Computed values

With GFN1-xTB (tight binding), we obtain for cubic BAs [F-43m] a shear modulus (Hill average) of 128.9 GPa, a Young's modulus (Hill average) of 304.0 GPa, an elastic constant C11 of 289.6 GPa, an elastic constant C12 of 92.14 GPa, an elastic constant C44 of 154.0 GPa and a Poisson's ratio (Hill average) of 0.179. Measurements on it find a shear modulus of 128 GPa (cubic), a Young's modulus of 388 GPa (cubic, single crystal), a C11 of 291 GPa (single crystal, 295 K, picosecond interferometry), a C12 of 76 GPa (single crystal, 295 K, picosecond interferometry), a C44 of 173 GPa (single crystal, 295 K, picosecond interferometry) and a Poisson's ratio of 0.22 (cubic). Calculations on Te3Se [No. 229] with SevenNet-l3i5 (machine-learned potential) yield a shear modulus (Hill average) of 8.69 GPa, a Young's modulus (Hill average) of 24.82 GPa and an energy of mixing from Te and Se in the Pm-3m structure of -11.96 meV/atom. Calculations on La3In4I [No. 140] with MACE-MPA-0 (machine-learned potential) yield a shear modulus (Hill average) of 27.46 GPa, a Young's modulus (Hill average) of 69.91 GPa, an elastic constant C11 of 88.23 GPa, an elastic constant C12 of 26.96 GPa, an elastic constant C13 of 31.93 GPa and an elastic constant C33 of 106.8 GPa. With SevenNet-l3i5 (machine-learned potential), we obtain for MnFeNi [I4mm] a shear modulus (Hill average) of 105.3 GPa, a Young's modulus (Hill average) of 288.6 GPa, an elastic constant C11 of 566.2 GPa, an elastic constant C12 of 289.2 GPa, an elastic constant C13 of 331.2 GPa and an elastic constant C33 of 378.4 GPa. Measurements on MnFeNi (alloy, Fm-3m) find a shear modulus of 76.1 GPa (293 K). Calculations on CdAsP [No. 24] with PET-OMat-S+D3(BJ) (machine-learned potential) yield a shear modulus (Hill average) of 22.84 GPa, a Young's modulus (Hill average) of 57.98 GPa, an energy of mixing from CdAs2 and CdP2 in the I4122 structure of 19.78 meV/atom, a Poisson's ratio (Hill average) of 0.269, a longitudinal speed of sound in a polycrystal of 3.729 km/s and a transverse speed of sound in a polycrystal of 2.095 km/s. With PET-MAD-S 1.6 (machine-learned potential), we obtain for ordered Hf2.5Zr0.5CN2 [No. 65] a shear modulus (Hill average) of 157.6 GPa, a Young's modulus (Hill average) of 381.2 GPa, a highest zone-centre vibration of the computed cell of 585.4 cm⁻¹ and an energy of mixing from Zr3CN2 and Hf3CN2 in the I4/mmm structure of 3.187 meV/atom. With PET-OMat-S (machine-learned potential), we obtain for Fe2CoNi [No. 119] a shear modulus (Hill average) of 42.06 GPa, a Young's modulus (Hill average) of 116.2 GPa, an elastic constant C11 of 196.6 GPa, an elastic constant C12 of 187.9 GPa, an elastic constant C13 of 131.3 GPa and an elastic constant C33 of 188.9 GPa. Calculations on ordered Hf0.25Zr0.75N [No. 187] with PET-OMAD-S (machine-learned potential) yield a shear modulus (Hill average) of 146.7 GPa, a Young's modulus (Hill average) of 362.9 GPa, an elastic constant C11 of 433.0 GPa, an elastic constant C12 of 145.9 GPa, an elastic constant C13 of 115.3 GPa and an elastic constant C33 of 453.1 GPa. Calculations on chalcopyrite AgGaTe2 with DFT (PBEsol) yield a shear modulus (Hill average) of 18.12 GPa, a Young's modulus (Hill average) of 48.41 GPa, an elastic constant C11 of 65.70 GPa, an elastic constant C12 of 41.67 GPa, an elastic constant C13 of 41.48 GPa and an elastic constant C33 of 61.97 GPa. With MACE-MPA-0 (machine-learned potential), we obtain for LaYTa2O8 [No. 5] a shear modulus (Hill average) of 61.23 GPa, a Young's modulus (Hill average) of 160.1 GPa, a highest zone-centre vibration of the computed cell of 773.9 cm⁻¹, a Poisson's ratio (Hill average) of 0.307, a longitudinal speed of sound in a polycrystal of 5.434 km/s and a transverse speed of sound in a polycrystal of 2.869 km/s. Calculations on ordered Hf0.5Ti0.5VO4 [No. 6] with MACE-MPA-0 (machine-learned potential) yield a shear modulus (Hill average) of 22.56 GPa, a Young's modulus (Hill average) of 61.67 GPa, a highest zone-centre vibration of the computed cell of 868.4 cm⁻¹, an energy of mixing from TiVO4 and HfVO4 in the Pmc21 structure of 3.612 meV/atom, a Poisson's ratio (Hill average) of 0.367 and a longitudinal speed of sound in a polycrystal of 5.521 km/s. Calculations on Si2SnGe [P-4m2] with PET-OMAD-S (machine-learned potential) yield a shear modulus (Hill average) of 36.39 GPa, a Young's modulus (Hill average) of 92.16 GPa, an energy of mixing from SiSn and SiGe in the F-43m structure of 28.24 meV/atom, a Poisson's ratio (Hill average) of 0.266, a longitudinal speed of sound in a polycrystal of 5.162 km/s and a transverse speed of sound in a polycrystal of 2.913 km/s. With MACE-MPA-0 (machine-learned potential), we obtain for Pb5S3Te2 [R-3m] a shear modulus (Hill average) of 21.92 GPa, a Young's modulus (Hill average) of 56.25 GPa, an elastic constant C11 of 71.27 GPa, an elastic constant C12 of 25.48 GPa, an elastic constant C13 of 34.00 GPa and an elastic constant C33 of 59.82 GPa. With PET-OMAD-S (machine-learned potential), we obtain for ordered Si3.5Ge1.5C2 [No. 44] a shear modulus (Hill average) of 81.74 GPa, a Young's modulus (Hill average) of 203.5 GPa, a Poisson's ratio (Hill average) of 0.245 and a Vickers hardness (empirical estimate) of 12.34 GPa. Calculations on HfTiN2 [P-6m2] with PET-OMAD-S (machine-learned potential) yield a shear modulus (Hill average) of 149.0 GPa, a Young's modulus (Hill average) of 371.2 GPa, an elastic constant C11 of 466.8 GPa, an elastic constant C12 of 153.8 GPa, an elastic constant C13 of 106.2 GPa and an elastic constant C33 of 520.1 GPa. Calculations on CrTiHfN3 [No. 107] with PET-OMat-S (machine-learned potential) yield a shear modulus (Hill average) of 128.6 GPa, a Young's modulus (Hill average) of 327.3 GPa, an elastic constant C11 of 433.6 GPa, an elastic constant C12 of 163.2 GPa, an elastic constant C13 of 127.5 GPa and an elastic constant C33 of 458.5 GPa.